## TlAgTe2 (space group I-4m2)
DFT-r2SCAN results
volume per atom: 30 Å³ per atom
measured: volume = 29.23 Å³/atom (diffraction)